First-principles data

With SevenNet-0 (machine-learned potential), we obtain for orthorhombic Si4C3Ge (Pmm2) a mean atomic volume of 12.6 Å^3/atom. Calculations on velikite (Cu2HgSnS4) (+2% [110] uniaxial strain) with PET-OMat-S (machine-learned potential) yield a mean atomic volume of 22.0 Å^3/atom. With DFT (PBEsol), we obtain for tetragonal Rb2KTcO4 (I-4) a mean atomic volume of 19.9 Å^3/atom. With DFT-LDA, we obtain for monoclinic InGa2SbAs2 (Cm) a mean atomic volume of 25.5 Å^3/atom. With DFT (PBEsol), we obtain for Cu2InGaSe4 (I-4) a mean atomic volume of 22.8 Å^3/atom. Calculations on tetragonal B2CSe (I-42d) (pressurized to 5 GPa) with DFT (r2SCAN) yield a mean atomic volume of 9.6 Å^3/atom. With hybrid DFT (HSE06), we obtain for zincblende MgTe a mean atomic volume of 33.8 Å^3/atom. In experiments on MgTe (P63mc), the volume is 33.00 Å³/atom (diffraction). With TPSS, we obtain for MgSn2Te3 (P-3m1) a mean atomic volume of 30.7 Å^3/atom. Calculations on orthorhombic Cs3PO2S2 (Imm2) with DFT (PBEsol) yield a mean atomic volume of 29.5 Å^3/atom. With PET-OMAD-S (machine-learned potential), we obtain for rhombohedral TiNb4 (R-3m) a mean atomic volume of 17.3 Å^3/atom. With PBEsol+D3(BJ), we obtain for hexagonal Zn3N2 (P63/mmc) a mean atomic volume of 11.2 Å^3/atom. With PET-OMAD-S (machine-learned potential), we obtain for orthorhombic MgCd2S3 (Immm) a mean atomic volume of 19.0 Å^3/atom. With DFT (PBEsol), we obtain for rhombohedral Mg3Ga2O6 (R3m) a mean atomic volume of 11.1 Å^3/atom. With PET-MAD-S 1.6 (machine-learned potential), we obtain for Heusler YAg2In a mean atomic volume of 21.0 Å^3/atom. Measurements on YAg2In (Fm-3m) find a volume of 20.66 Å³/atom (diffraction). Calculations on Hg3ZnSeTe3 (Pmm2) (+2.4% biaxial strain in the (001) plane) with r²SCAN+D4 yield a mean atomic volume of 32.2 Å^3/atom. With hybrid DFT (HSE06), we obtain for rhombohedral MgHgO2 (R-3m) (pressurized to 16 GPa) a mean atomic volume of 11.9 Å^3/atom. Calculations on rhombohedral CsBrF2 (R-3m) ((0001) biaxial strain, ε = +0.75%) with DFT (r2SCAN) yield a mean atomic volume of 23.9 Å^3/atom. With r²SCAN+SOC, we obtain for In2GaAlAs4 (R3m) a mean atomic volume of 25.6 Å^3/atom. Calculations on Rb2PoCl6 (I4/m) with hybrid DFT (HSE06) yield a mean atomic volume of 33.7 Å^3/atom. With r²SCAN+D3(BJ)-ATM, we obtain for orthorhombic CsCa2TaO5 (Immm) a mean atomic volume of 14.9 Å^3/atom. With PBEsol+D3(BJ)+U, we obtain for tetragonal LuBi2O4Cl (P4/mmm) a mean atomic volume of 15.5 Å^3/atom. When it is measured, the volume is 16.18 Å³/atom (diffraction). Calculations on cubic Laves phase NdIr2 with LDA+U yield a mean atomic volume of 18.0 Å^3/atom. Measurements on it find a volume of 18.33 Å³/atom (diffraction). Calculations on orthorhombic FrRb3Br4 (Cmmm) with hybrid DFT (HSE06) yield a mean atomic volume of 45.1 Å^3/atom. Calculations on Sc3Rh2Zn (P4/mmm) with MS-PBEl yield a mean atomic volume of 17.5 Å^3/atom. With MACE-MPA-0 (machine-learned potential), we obtain for TiNbVW (F-43m) a mean atomic volume of 16.0 Å^3/atom. With PET-OMat-S (machine-learned potential), we obtain for tetragonal VCo3Al2 (P4/mmm) a mean atomic volume of 11.8 Å^3/atom. Calculations on tetragonal Ca4BiTe2Br (I4/mmm) (pressurized to 1.5 GPa) with PBEsol0 yield a mean atomic volume of 30.1 Å^3/atom. With SevenNet-0 (machine-learned potential), we obtain for yavapaiite-type BaGeP2O8 (C2/m) a mean atomic volume of 13.7 Å^3/atom. In experiments on it, the volume is 12.95 Å³/atom (293 K, diffraction). With DFT (r2SCAN), we obtain for rhombohedral Cd4MgSTe4 (R3m) a mean atomic volume of 32.9 Å^3/atom. Calculations on monoclinic PdPtAgS3 (C2/m) with DFT (r2SCAN) yield a mean atomic volume of 18.6 Å^3/atom. Calculations on cubic InCuSn (F-43m) with DFT (r2SCAN) yield a mean atomic volume of 21.3 Å^3/atom. With hybrid DFT (HSE06), we obtain for orthorhombic Ta4Pt (Fmmm) a mean atomic volume of 17.4 Å^3/atom.